[PBEsol] Ga5As2Sb3 (R3m), (11-20) surface, 4.2 Å film: electron affinity = 3.9 eV
[PBE0@PBE] 2H-tungsten(IV) sulfide (#194), atomically thin sheet, N = 2 layers: calculated smallest direct gap = 3.012 eV; vs experimental value: bulk WS2 (P63/mmc): smallest direct gap 1.97 eV (spectroscopic ellipsometry)
[PBE] ZnAuGe₂ (#31), (100) surface plane, slab thickness = 6.0 Å: density of states within about 0.2 eV of the Fermi level = 0.345 states/eV per atom
[LDA] W₂Ta₂S₃TeSe₄ (#156) (remark: doubtful: it includes the strain energy of another functional's geometry): energy of formation = -0.7 eV/atom
[PBE] TiMoN₂ (#164): lattice constant a = 2.865 Å, lattice constant c = 5.571 Å, density = 7.205 g/cm³, mean distance to the nearest neighbour = 2.148 Å, shortest distance between two atoms = 2.133 Å
[LDA] InAl₂Sb₃ (#156), (112̄0) surface plane, slab thickness = 4.5 Å: ionization energy = 5.1 eV
[PBE] LiCu₃ (#139), (100) surface plane, slab thickness = 5.5 Å: surface energy = 1.1 J/m2
[HSE06@PBE] orthorhombic tridymite (silicon(IV) oxide) (#20): calculated smallest direct gap = 7.388 eV; vs experimental value: SiO2 (P42/mnm): optical gap 8.75 eV (single crystal, 290 K, optical absorption threshold)
[r2SCAN] trimanganese tetroxide (#141), Cd-on-Mn substitution (site 1 of 2), on 1 of 12 sublattice sites (remark: not the ground state): net spin moment of the cell = 47 μB, largest spin moment on one atom = 4.435 μB
[HSE06@PBE] LaBiO₂I₂, As-on-Bi substitution in a sheet, on 1 of 4 sublattice sites (remark: doubtful): electron affinity = 4.0 eV
[PBEsol] Ni₆GeSi (#123), neutral Ni-on-Ge antisite, cell size N_atoms = 32 (remark: doubtful): density of states within about 0.4 eV of the Fermi level = 0.785 states/eV per atom, spin polarisation near the Fermi level = -22.82 %
[r2SCAN+D3(BJ)] Pt3SSe5 (Cm), As substituting for Se (site 5 of 5), 1 in 15: density of states within about 0.4 eV of the Fermi level = 0.170 states/eV per atom
[HSE06] CuPt-ordered InGaAs₂ (#160), (112̄0) surface plane, slab thickness = 4.2 Å: electron affinity = 3.3 eV
[r2SCAN] HfZr₂TiO₈ (#65), (010) surface plane, slab thickness = 6.8 Å: ionization energy = 7.6 eV
[PBEsol+U] HfZrVTiO₈ (#35) (remark: doubtful): hole mass (harmonic mean over directions) = 2.166 m_e
[PBE] In5AlAsNSb4 (Pm): energy of formation = 0.0 eV/atom